At the DFT-PBEsol level, rhombohedral Si4Sn (R3m) shows a lattice parameter along the a axis of 3.993 Å, a c lattice constant of 49.15 Å, a theoretical density of 3.393 g/cm3, a mean NN distance of 2.393 Å, a shortest Sn nearest-neighbour distance of 2.514 Å and a d_max from Sn to its first coordination shell of 2.591 Å.
According to DFT-PBE, brookite (O2Ti) (uniaxial strain ε = +1.5% along [010]) has a lattice parameter along the a axis of 5.147 Å, a b of 9.403 Å, a c lattice constant of 5.481 Å, a theoretical density of 4.000 g/cm3, a mean NN distance of 1.890 Å and a shortest O nearest-neighbour distance of 1.869 Å. As measured, O2Ti (Pbca) has a = 5.145, b = 9.184, c = 5.447 Å (diffraction, on the paper's own axes). As measured, unstrained O2Ti (brookite, Pbca) has a density of 4.1 g/cm³ (specific gravity).
According to DFT-r2SCAN, monoclinic GePdPtSi (P2_1/m) (biaxial ε∥ = -0.5%, (100) plane) has a lattice parameter along the a axis of 5.689 Å, a b of 3.588 Å, a c lattice constant of 6.111 Å, a theoretical density of 10.71 g/cm3, a mean NN distance of 2.449 Å and a shortest Si nearest-neighbour distance of 2.410 Å.
At the DFT-PBEsol level, K2HfF6 (C2/c) shows a lattice parameter along the a axis of 6.516 Å, a b of 11.40 Å, a c lattice constant of 6.845 Å, a theoretical density of 4.843 g/cm3, a mean NN distance of 2.198 Å and a β angle of the conventional unit cell of 90.43 deg. In experiments on it, a = 6.592, b = 11.485, c = 6.91 Å (diffraction, on the paper's own axes) and the density is 4.76 g/cm³.
At the DFT-PBEsol level, orthorhombic Hf2KLaO6 (Pmm2) shows a lattice parameter along the a axis of 4.064 Å, a b of 8.219 Å, a c lattice constant of 4.083 Å, a theoretical density of 7.681 g/cm3 and a mean NN distance of 2.173 Å.
According to PBE+D3(BJ), orthorhombic MoS6Se2W3 (Imm2) (biaxial ε∥ = +1%, (010) plane) has a lattice parameter along the a axis of 3.216 Å, a b of 24.58 Å, a c lattice constant of 5.563 Å, a theoretical density of 7.534 g/cm3, a mean NN distance of 2.432 Å and a shortest S nearest-neighbour distance of 2.406 Å.
According to DFT-PBEsol, monoclinic CdMgO4Zn2 (Pm) has a lattice parameter along the a axis of 5.356 Å, a b of 3.315 Å, a c lattice constant of 5.798 Å, a theoretical density of 5.346 g/cm3, a mean NN distance of 1.992 Å and a β angle of the conventional unit cell of 90.64 deg.
At the DFT-r2SCAN level, monoclinic Ag3P7Sn (P2_1/m) (biaxial ε∥ = +2%, (001) plane) shows a lattice parameter along the a axis of 6.505 Å, a b of 11.36 Å, a c lattice constant of 6.496 Å, a theoretical density of 4.818 g/cm3, a mean NN distance of 2.322 Å and a shortest Sn nearest-neighbour distance of 2.652 Å. As measured, Ag3P7Sn (P21/m) has a = 6.36, b = 11.071, c = 6.518 Å (diffraction structure determination, on the paper's own axes).
At the DFT-PBEsol level, cassiterite (O2Sn) (uniaxial strain ε = -3% along [001]) shows a lattice parameter along the a axis of 4.827 Å, a c lattice constant of 3.120 Å, a theoretical density of 6.886 g/cm3, a mean NN distance of 2.050 Å, a shortest Sn nearest-neighbour distance of 2.050 Å and a d_max from Sn to its first coordination shell of 2.083 Å. When unstrained O2Sn (P42/mnm) is measured, a = 4.72, c = 3.17 Å. When unstrained O2Sn (cassiterite, P42/mnm) is measured, the density is 6.95 g/cm³ (single crystal).
At the DFT-r2SCAN level, tetragonal Ba2O6SnTi (P4/mmm) (biaxial ε∥ = +3%, (001) plane) shows a lattice parameter along the a axis of 4.196 Å, a c lattice constant of 7.966 Å, a theoretical density of 6.359 g/cm3, a mean NN distance of 2.192 Å, a shortest O nearest-neighbour distance of 1.921 Å and a d_max from O to its first coordination shell of 2.098 Å.
At the DFT-r2SCAN level, orthorhombic Hf3O8Zr (Cmmm) (pressure: 15 GPa) shows a lattice parameter along the a axis of 7.022 Å, a b of 9.931 Å, a c lattice constant of 3.511 Å, a theoretical density of 10.24 g/cm3, a mean NN distance of 2.145 Å and a shortest Hf nearest-neighbour distance of 2.141 Å.
According to PBE+D3(BJ), hexagonal ReSe4W (P-6m2) (pressure: 3 GPa) has a lattice parameter along the a axis of 3.225 Å, a c lattice constant of 12.41 Å, a theoretical density of 10.19 g/cm3, a mean NN distance of 2.522 Å, a shortest W nearest-neighbour distance of 2.524 Å and a d_max from W to its first coordination shell of 2.524 Å.
According to DFT-PBEsol, AlGa3N4 (P3m1) (-2.25% uniaxial strain along [11-20]) has a lattice parameter along the a axis of 3.164 Å, a c lattice constant of 10.32 Å, a theoretical density of 5.505 g/cm3, a mean NN distance of 1.916 Å, a shortest Ga nearest-neighbour distance of 1.926 Å and a d_max from Ga to its first coordination shell of 1.957 Å.
At the PBE+U level, orthorhombic LiMn3Ni2O8 (Imm2) shows a lattice parameter along the a axis of 5.844 Å, a b of 5.906 Å and a c lattice constant of 8.592 Å.
According to DFT-PBE, orthorhombic CoGaSr (Pbcm) has a lattice parameter along the a axis of 5.886 Å, a b of 7.542 Å and a c lattice constant of 5.692 Å.
According to DFT-PBEsol, tetragonal N4Nb2TaTi (P4/mmm) has a lattice parameter along the a axis of 3.075 Å, a c lattice constant of 8.656 Å, a theoretical density of 9.546 g/cm3 and a mean NN distance of 2.135 Å.